[r²SCAN] Hg2OI [C2/c, No. 15]: V/N = 26.1 Å3/atom; vs expt.: volume = 25.21 Å³/atom (diffraction)
[r²SCAN] ScPt12 [R-3, No. 148], spin polarization neglected: V/N = 15.5 Å3/atom
[r²SCAN] La3SnO6 [R-3, No. 148]: V/N = 17.5 Å3/atom
[r2SCAN+rVV10] Ag2ZnIn2S5 [Cm, No. 8]: V/N = 23.1 Å3/atom
[r2SCAN+U] MnTaO4 [P2/c, No. 13]: V/N = 10.9 Å3/atom
[r²SCAN] Co6Ga5Ge [Cmmm, No. 65]: V/N = 11.7 Å3/atom
[r²SCAN] Cu2P7 [C2/m, No. 12]: V/N = 17.8 Å3/atom
[r²SCAN] Cu2Sn [P6_3/mmc, No. 194]: V/N = 15.6 Å3/atom
[r2SCANh] PbMg7Zn4O12 [P3m1, No. 156]: V/N = 10.2 Å3/atom
[vdW-DF3-opt2] Ta2NbSe2S4 [Cmcm]: V/N = 19.8 Å3/atom
[HSE06] CdIn4As4Se [R3m]: V/N = 28.6 Å3/atom
[r²SCAN] YZrGa3 [Cmcm, No. 63]: V/N = 20.1 Å3/atom
[r²SCAN] C3As4 [P-43m, No. 215], spin polarization neglected: V/N = 13.6 Å3/atom
[r²SCAN] YTiSbO6 [P312]: V/N = 12.5 Å3/atom
[r²SCAN] Mn2Fe3Al4 [I4/mmm]: V/N = 13.0 Å3/atom
[r²SCAN] Y36Mo5SeO72 [P-1, No. 2]: V/N = 13.4 Å3/atom